Q: What does DFT (r2SCAN) give for Mo$_3$NiB$_3$ (Cmcm, orthorhombic)?
A: The compression modulus is 319 GPa.

Q: What does DFT (r2SCAN) give for ordered RbGa$_{0.5}$Al$_{0.5}$Sn$_2$ (P2$_1$, monoclinic) (temperature: 300)?
A: The largest principal value of the r2SCAN BTE lattice thermal conductivity tensor at room temperature is 0.98 W/(m·K), the directionally averaged lattice thermal conductivity κ$_l$ at room temperature for a monoisotopic composition (Peierls–Boltzmann equation, r2SCAN) is 0.88 W/(m·K), the four-phonon scattering fraction for heat-carrying modes at room temperature from the Boltzmann transport equation with r2SCAN is 10.5 %, the phonon mean free path at 50% cumulative lattice thermal conductivity at room temperature (BTE, r2SCAN) is 21.0 nm, the lattice thermal conductivity along the a axis at room temperature from the Boltzmann transport equation with r2SCAN is 0.70 W/(m·K) and the r2SCAN lattice thermal conductivity κ$_L$ in the b direction at room temperature from the phonon Boltzmann equation is 0.95 W/(m·K).

Task: estimate the DFT (r2SCAN) result for Cu2BeSiSe4 (I-42m).
Answer: magnetic moment per atom 0.00 μB/atom

Q: What does DFT (r2SCAN) give for AlN (Fm-3m, cubic)?
A: The magnetic moment per atom is 0.00 μB/atom.

Task: estimate the strained cells' levels (r2SCAN, without spin-orbit coupling) result for ordered In$_{0.5}$Al$_{0.5}$Sb (R3m, rhombohedral) (temperature: 600, bands: hse06, carriers: holes, doping: 19).
Answer: DP constant for holes 3.0 eV

Q: What does DFT (r2SCAN) give for KBiTi$_2$O$_6$ (P4mm, tetragonal)?
A: The crystal density is 5.74 g/cc, the energy relative to competing phases is 24 meV atom⁻¹ and the cohesive energy of the solid is 5.61 eV per atom.
In experiments on K0.5Bi0.5TiO3 (alloy, tetragonal, P4mm), the density is 5.77 g/cm³ (ceramic, 298 K, X-ray density, powder XRD Rietveld).

Task: estimate the DFT (r2SCAN) result for a (1 0 1) slab of Na$_4$AgAu (I422, tetragonal).
Answer: surface energy γ 0.38 J/m^2

Task: estimate the DFT (r2SCAN) result for TiSn$_9$O$_{20}$ (C2/m, monoclinic).
Answer: compression modulus 210 GPa

Q: What does an independent-particle absorption spectrum (r2SCAN, shifted to HSE06's gap) give for Sc$_2$SnO$_4$ (Pnma, orthorhombic) (remark: by direct transitions alone, 0.11 eV above the indirect gap)?
A: The photon energy at α = 1 × 10⁴ cm⁻¹ is 3.17 eV.

Q: What does DFT (r2SCAN) give for the (110) surface of stannite Ag2ZnSiSe4 (I-42m) (remark: perhaps lowered by a distortion)?
A: The surface energy γ is 0.36 J/m^2.

Task: estimate the DFT (r2SCAN) result for Ba$_3$Zn$_7$O$_{10}$ (Cmc2$_1$, orthorhombic).
Answer: volume per atom 13.7 Å3/atom

Q: What does DFT (PBEsol) give for a (3 2 1) slab of Nb$_6$AlSn (Pm-3, cubic)?
A: The surface energy γ is 2.28 J/m^2.

Q: What does DFT (r2SCAN) give for ordered Sr$_{0.75}$Ca$_{0.25}$B$_2$O$_4$ (Pba2, orthorhombic)?
A: The crystal density is 3.21 g/cc, the energy relative to competing phases is 10 meV atom⁻¹ and the cohesive energy of the solid is 6.54 eV per atom.

Task: estimate the Boltzmann equation in PET-MAD, on a structure that the potential relaxed and DFT didn't result for LaSeS (P2$_1$/c, monoclinic) (temperature: 300).
Answer: Tr(κ$_L$)/3 at room temperature (BTE, ML interatomic potential) 2.32 W/(m·K), highest principal lattice thermal conductivity at room temperature from the Peierls–Boltzmann equation with a machine-learned force field 2.50 W/(m·K), κ$_L$ along the lowest-κ direction at room temperature (MLIP, BTE) 2.18 W/(m·K), MLIP-based Boltzmann-transport lattice thermal conductivity anisotropy (highest/lowest direction) at room temperature 1.15, MLIP-BTE average κ$_{lat}$ at room temperature with no isotope scattering 2.34 W/(m·K) and mean relative phonon linewidth at room temperature (BTE, machine-learning potential) 1.78 %

Task: estimate the B3LYP result for CaAu2O4 (I41/a).
Answer: volume per atom 13.5 Å3/atom
When CaAu2O4 (I41/a) is measured, the volume is 12.86 Å³/atom (diffraction).

Q: What does phonons alone in r2SCAN, at 300 K give for TiBeSi (P-6m2)?
A: The electron λ$_{mfp}$ (300 K, r2SCAN) is 18.4 nm.

Task: estimate the DFT (r2SCAN) result for Tl$_2$O (R-3m, rhombohedral).
Answer: theoretical min. direct gap 0.75 eV

Task: estimate the r2SCAN+rVV10 result for PbPdO$_2$ (Pccm, orthorhombic).
Answer: crystal density 9.52 g/cc, energy relative to competing phases 29 meV atom⁻¹ and cohesive energy of the solid 4.25 eV per atom

Task: estimate the DFT (r2SCAN) result for SrCa$_6$Pd$_3$O$_{12}$ (C2, monoclinic).
Answer: compression modulus 118 GPa

Task: estimate the DFT (r2SCAN) result for Ca2LuO2N (I4/mmm) (temperature: 300, grain: 20).
Answer: largest principal value of the r2SCAN BTE lattice thermal conductivity tensor at room temperature 14.70 W/(m·K), directionally averaged lattice thermal conductivity κ$_l$ at room temperature for a monoisotopic composition (Peierls–Boltzmann equation, r2SCAN) 12.66 W/(m·K), four-phonon scattering fraction for heat-carrying modes at room temperature from the Boltzmann transport equation with r2SCAN 13.0 %, phonon mean free path at 50% cumulative lattice thermal conductivity at room temperature (BTE, r2SCAN) 61.0 nm, lattice thermal conductivity along the a axis at room temperature from the Boltzmann transport equation with r2SCAN 14.70 W/(m·K) and r2SCAN lattice thermal conductivity κ$_L$ in the b direction at room temperature from the phonon Boltzmann equation 14.70 W/(m·K)

Task: estimate the DFT (r2SCAN) result for LuTa$_7$O$_{19}$ (P-6c2, hexagonal).
Answer: crystal density 8.75 g/cc, energy relative to competing phases 5 meV atom⁻¹ and cohesive energy of the solid 7.40 eV per atom

Task: estimate the r2SCAN+rVV10 result for AgNO$_3$ (R3c, rhombohedral).
Answer: magnetic moment per atom 0.00 μB/atom

Task: estimate the hybrid DFT (HSE06) result for MnPdO$_4$ (P2$_1$2$_1$2, orthorhombic).
Answer: magnetic moment per atom 0.00 μB/atom

Q: What does the Bethe-Salpeter equation (on r2SCAN's bands) give for Cs$_6$Ta$_5$ReOCl$_4$F$_{30}$ (P1, triclinic)?
A: The BSE-calculated electron–hole binding energy of the lowest-lying spin-singlet exciton is 3.126 eV, the energy of the first non-dark singlet exciton relative to the lowest singlet is 2727 meV and the singlet–triplet energy gap ΔE$_{ST}$ is 588.6 meV.

Task: estimate the DFT (r2SCAN) result for TiIr$_2$Zn (Fm-3m, cubic).
Answer: volume per atom 14.1 Å3/atom

Task: estimate the DFT (r2SCAN) result for LuBO$_3$ (C2/c, monoclinic).
Answer: crystal density 6.76 g/cc, energy relative to competing phases 22 meV atom⁻¹ and cohesive energy of the solid 7.12 eV per atom
In experiments on LuBO3 (phase not stated), the density is 6.9 g/cm³.

Q: What does r2SCAN with the gap of HSE06, with independent particles give for PbBiO2I (Cmcm)?
A: The film extinction coefficient at 633 nm is 0.00 and the film RI at 633 nm is 2.56.

Q: What does hybrid DFT (HSE06) give for Li$_3$Ba$_2$NbN$_4$ (C2/c, monoclinic)?
A: The volume per atom is 15.3 Å3/atom.

Q: What does r2SCAN with the coupling to phonons give for Tb2Al (Pnma)?
A: The r2SCAN Sommerfeld coefficient is 8.37 mJ/(mol K²).

Q: What does r2SCAN's bands fitted to HSE06's (with spin-orbit coupling) give for AgHg2AlTe4 (I-42m) (temperature: 600, bands: hse06, carriers: holes, doping: 19)?
A: The E$_g$ used (HSE06+SOC) is 0.73 eV.

Q: What does hybrid DFT (HSE06) give for ZrOS (Pnma, orthorhombic)?
A: The formation energy is -2.56 eV per atom.

Task: estimate the DFT (r2SCAN) result for Sr$_2$IrO$_4$ (Cmce, orthorhombic).
Answer: maximum atomic magnetic moment μ$_{max}$ 0.35 μB, J$_s$ 0.00 T and lowest energy among non-FM spin configurations, referenced to FM -7 meV per magnetic atom
Measurements on Sr2IrO4 (K2NiF4 type) find a saturation moment per atom of 0.02 μB (in a saturating field, weak ferromagnetism of canted antiferromagnet, isothermal magnetisation). Measurements on Sr2IrO4 (tetragonal layered perovskite, I41/acd) find an ordered moment of 0.36 μB (single crystal, for Ir, single-crystal neutron scattering).